Comparing methods with experiment: volume

CsMnPO3F3 (C2221)
- calculated, r²SCAN+U: 15.87 Å³/atom
- measured: 15.84 Å³/atom (293 K, diffraction)

NaCuTe (P4/nmm)
- calculated, GGA-PBEsol: 22.03 Å³/atom
- calculated, GGA-PBE: 23.12 Å³/atom
- calculated, PET-OMAD-S (machine-learned potential): 22.08 Å³/atom
- calculated, HSE: 22.97 Å³/atom
- calculated, r²SCANh: 22.55 Å³/atom
- measured: 22.73 Å³/atom (diffraction)

AgClO4·H2O (Pbca)
- calculated, r²SCAN+rVV10: 11.14 Å³/atom
- measured: 11.98 Å³/atom (diffraction)

Cr2Te3 (P-31c)
- calculated, r²SCAN: 25.74 Å³/atom
- calculated, PET-OMat-S (machine-learned potential): 25.34 Å³/atom
- calculated, GGA-PBEsol: 23.66 Å³/atom
- calculated, GGA-PBE: 25.31 Å³/atom
- calculated, CHGNet 0.3.0 (machine-learned potential): 25.79 Å³/atom
- measured: 24.27 Å³/atom (diffraction)

Ta5Sb4 (I4/m)
- calculated, PET-OMat-S (machine-learned potential): 21.28 Å³/atom
- calculated, GGA-PBEsol: 20.48 Å³/atom
- calculated, GGA-PBE: 21.28 Å³/atom
- calculated, r²SCAN+rVV10: 20.79 Å³/atom
- calculated, r²SCAN: 21.07 Å³/atom
- measured: 20.62 Å³/atom (293 K, diffraction)

C9H6O2 (P-1)
- calculated, r²SCAN+rVV10: 9.73 Å³/atom
- measured: 10.64 Å³/atom (293 K, diffraction)

Ba5Si2N6 (P212121)
- calculated, r²SCAN: 18.86 Å³/atom
- measured: 18.66 Å³/atom (diffraction)

SrGa2Ge2O8 (P21/c)
- calculated, HSE: 14.92 Å³/atom
- calculated, r²SCAN: 14.76 Å³/atom
- calculated, r²SCAN+rVV10: 14.53 Å³/atom
- measured: 14.67 Å³/atom (diffraction)
- measured: 14.68 Å³/atom (diffraction)